First-principles data

compound & space group & experiment & method & average volume per atom [Å3/atom] \\
\hline
Li5AuO4 & I-4 & - & r2SCANh & 10 \\
orthorhombic Rb$_2$CrCl$_4$ (dirubidium tetrachlorochromate) & Cmce & Rb2CrCl4 (I4/mmm): volume = 29.78 Å³/atom (diffraction) & r2SCAN+U & 30 \\
MgAl2Se4 & R-3m & - & HSE06 & 25 \\
trigonal Au$_3$CsSe$_2$ & P-3m1 & volume = 29.64 Å³/atom (diffraction) & PBE & 35 \\
cubic ZnTlF$_3$ & Pm-3m & - & HSE06 & 14 \\
LaPtSn & P63/mmc & LaPtSn (Pnma): volume = 23.63 Å³/atom (diffraction) & PBE & 25 \\
orthorhombic RhNaAs & Cmcm & - & r2SCAN & 19 \\
LiLuSe2 & R-3m & - & r2SCAN & 22 \\
orthorhombic Ga$_4$Y$_3$ & Immm & - & PBE & 23 \\
triclinic BaSbO$_5$H$_3$ & P-1 & - & r2SCAN+rVV10 & 11 \\
tetragonal NiMg$_2$H$_6$ & I4/mmm & - & r2SCAN & 7 \\
rock-salt magnesium selenide & Fm-3m & - & r2SCANh & 20 \\